Within WC, rhombohedral PbSiS3 (space group R3c) is found to have a volume per atom of 26.6 Å3/atom.
Within PBE+U, monoclinic GdNd4Ru8Pb15 (space group Pm) is found to have a formation enthalpy of -0.01 eV/atom.
MnFeNi2 (space group C2/m) was studied in rSCAN (remark: not the ground state; doubtful: it includes the strain energy of another functional's geometry), where its formation enthalpy equals 0.03 eV/atom.
Experimentally, unstrained CuI (γ, F-43m) has a band gap of 3.1 eV (direct). Within optB88-vdW, tetragonal CuI (-1% uniaxial deformation along [110]) is found to have a calculated Eg of 1.44 eV.
hexagonal TaGe (space group P63/mmc) was studied in DFT (PBE), where its lowest optical phonon frequency at Γ (imaginary shown as negative) equals 37.06 cm^-1.
Experimentally, unstrained Ga7Te10 (R32) has a = 14.323, c = 17.855 Å (diffraction). rhombohedral Ga7Te10 (space group R32) (-2.4% uniaxial deformation along [1-100]) was studied in r2SCAN meta-GGA, where its cell parameter along the c axis equals 18.09 Å, its density equals 5.373 g/cm3, its average nearest-neighbor distance equals 2.602 Å, its minimum distance from Te to its nearest neighbors equals 2.561 Å, its longest Te bond length in the first coordination shell equals 2.687 Å and its mean ε_trans equals 0.470 %.
rhombohedral MoTi2Cr2N5 (space group R3m) was studied in DFT (PBEsol) (remark: doubtful: it includes the strain energy of another functional's geometry), where its formation enthalpy equals -1.28 eV/atom.
Within DFT (PBE), monoclinic PdPtCo2O4 (space group C2/m) (+2% uniaxial deformation along [001]) is found to have an electronic density of states near the Fermi level (within about 0.2 eV) of 0.213 states/eV per atom and a uniaxial tensile stress (negative in compression) of 4.963 GPa.